Computed values

The (11-20) surface plane of PbCdSSe (R3m) (8.3 Å thick layer) was studied in PBEsol, where its CBM depth below vacuum equals 3.64 eV. A two-dimensional crystal of BiSbSeTe2 (C2/m) (thickness 1 layer) was studied in PBE+D3(BJ), where its CBM depth below vacuum equals 4.34 eV. Within PBEsol, the (110) surface plane of zinc-blende cadmium(II) oxide (10.8 Å thick layer) is found to have a CBM depth below vacuum of 5.38 eV. Within HSEsol, a two-dimensional crystal of ordered SnSe0.5S1.5 (P-3m1) (3L) is found to have a CBM depth below vacuum of 5.14 eV. The (11-20) surface of InGaZnO4 (R3m) (8.4 Å film) was studied in PBE, where its CBM depth below vacuum equals 4.80 eV. Within HSE06@PBE, a sheet of Al4TeSeS2 (remark: doubtful) is found to have a CBM depth below vacuum of 3.71 eV. Within PBEsol, the (11-20) surface plane of ordered In0.75Al0.25N (P3m1) (8.6 Å thick layer) is found to have a CBM depth below vacuum of 4.76 eV. Within r2SCAN, the (110) surface plane of magnesia (10.4 Å thick layer) is found to have a CBM depth below vacuum of 2.14 eV. In experiments on MgO (Fm-3m), the electron affinity is 1.2 eV. The (001) surface plane of ordered Hf0.5Ti0.5O2 (P2/c) (5.1 Å thick layer) was studied in r²SCAN+D3(BJ)-ATM, where its CBM depth below vacuum equals 3.84 eV. Within revPBE+D3(BJ), a sheet of Ga2TeSe (R3m) (2 layers) (remark: doubtful) is found to have a CBM depth below vacuum of 3.72 eV. A two-dimensional crystal of ZrSSe (P3m1) (4L) was studied in rSCAN (remark: doubtful), where its CBM depth below vacuum equals 5.49 eV. Within AM05, the (100) surface plane of InScO3 (C2/m) (11.5 Å thick layer) is found to have a CBM depth below vacuum of 4.02 eV. Within PBE+rVV10L, the (100) surface plane of t-hafnia (8.8 Å thick layer) is found to have a CBM depth below vacuum of 1.86 eV. Experiment gives HfO2 (phase not stated) an electron affinity of 2.5 eV. Within PBE, a two-dimensional crystal of Mo3S4Se2 (remark: doubtful) is found to have a CBM depth below vacuum of 3.86 eV. Within WC, a (110)-oriented slab of indium(III) arsenide (thickness ≈ 9 Å) is found to have a CBM depth below vacuum of 3.94 eV. The (110) surface of diamond cubic Si (Fd-3m) (13.6 Å film, hydrogen-capped) was studied in PBE, where its CBM depth below vacuum equals 3.74 eV. Within HSE06, a sheet of BiSbSTe2 (remark: doubtful) is found to have a CBM depth below vacuum of 4.92 eV. The (10-10) surface plane of wurtzite cadmium sulphide (P6_3mc) (14.5 Å thick layer) was studied in r2SCAN, where its CBM depth below vacuum equals 4.47 eV. In the lab, CdS (P63mc) shows an electron affinity of 4.8 eV (single crystal, photoemission). The (11-20) surface of MgZnSe2 (R3m) (6.1 Å film) was studied in LDA, where its CBM depth below vacuum equals 3.76 eV. The (100) surface plane of TlGaSeTe (P4/mbm) (4.2 Å thick layer) was studied in PW91, where its CBM depth below vacuum equals 4.36 eV. The (001) surface plane of tetragonal scheelite BVO (11.6 Å thick layer) was studied in LDA+U, where its CBM depth below vacuum equals 4.98 eV. A two-dimensional crystal of WSeTe (P-3m1) (thickness 1 layer) was studied in r²SCAN+D3(BJ) (remark: doubtful), where its CBM depth below vacuum equals 4.01 eV. A two-dimensional crystal of GeBiSbTe4 (R3m) (2L) was studied in LDA, where its CBM depth below vacuum equals 4.34 eV. The (100) surface of GeSi3 (C2/m) (18.9 Å film, hydrogen-capped) was studied in HSE06, where its CBM depth below vacuum equals 3.61 eV.